Computed values

Compound, Space group, System, Theory, Remark, Result, observed
ordered Sn0.75Ge0.25O, C2/m, at 3 GPa, GLLB-SC, doubtful, m_h* (harmonic average over directions) 1.359 mₑ, -
Ge2STe, Pm, -, PBE, -, mean atomic volume 26.2 Å³ per atom, -
ZrCl4 (zirconium tetrachloride), P2/c, -2.4% uniaxial strain along [100], PBE+D3(BJ), -, mean atomic volume 27.3 Å³ per atom, unstrained ZrCl4 (P2/c): volume = 27.82 Å³/atom (diffraction)
ordered Ta0.5Nb0.5P, Pmma, -, PBEsol, -, E_form -0.65 eV atom⁻¹, -
TaVH, Cm, +1.5% biaxial strain in the (001) plane, PBEsol, -, lattice constant a 4.671 angstrom; b 3.270 angstrom; length of lattice vector c 4.375 angstrom; crystal density 11.57 g/cm^3; average nearest-neighbor distance 1.836 angstrom; minimum first-shell distance around H 1.768 angstrom, -
layered lithium cobalt oxide, -, +0.5% uniaxial strain along [0001], PET-OMAD-S (machine-learned potential), -, wavenumber of the lowest-lying optical phonon at the Brillouin zone centre (negative if imaginary) 241.0 cm-1, -
zinc-blende ZnS, F-43m, +2% uniaxial strain along [111], Stillinger-Weber (force field), -, energy relative to the unstrained structure 1.532 meV per atom; stress along the uniaxial loading direction (positive for tension) 1.071 GPa, -
BaSr2Zr3O9, P4/mmm, -, PBEsol, -, crystal density 5.645 g/cm^3; average nearest-neighbor distance 2.240 angstrom; lattice constant a 4.153 angstrom; length of lattice vector c 12.46 angstrom; mean distance d_avg of the 6 nearest atoms from the Zr site 2.076 angstrom, -